Simulation summary

Q: What does GLLB-SC give for SiGe5 in I-4m2, #119?
A: The calculated Eg^dir is 0.801 eV.

Task: estimate the LDA result for the (1 0 0) face of Al5NP4 in Imm2, #44 (film 7.5 angstroms in thickness).
Answer: calculated Eg^dir 1.524 eV

Q: What does LDA give for a sheet of 1T-HfSe2 in P-3m1 (2 layers)?
A: The calculated Eg^dir is 1.249 eV.
Experiment gives bulk HfSe2 (1T, P-3m1) a smallest direct gap of 2.02 eV (reflectivity).

Task: estimate the HSE result for a two-dimensional structure of Bi2InSbTe6 in Cm, #8 (1L).
Answer: calculated Eg^dir 1.334 eV

Task: estimate the GGA-PBE result for 6H-ZnS.
Answer: calculated Eg^dir 2.040 eV
When ZnS (P63mc) is measured, the band gap is 3.84 eV (6H).

Task: estimate the HSE06@PBE result for the (0 0 1) face of HfZrO4 in P-42_1m, #113 (film 19.3 angstroms in thickness).
Answer: calculated Eg^dir 5.427 eV

Task: estimate the HSE06@PBE result for ferroelectric LiNbO3.
Answer: calculated Eg^dir 5.499 eV
In experiments on it, the smallest direct gap is 4.12 eV (optical absorption).

Q: What does LDA give for the (11-20) face of A-type Y2O3 (film 3.6 angstroms in thickness)?
A: The calculated Eg^dir is 3.157 eV.
When bulk Y2O3 (Ia-3) is measured, the band gap is 5.6 eV (approximate).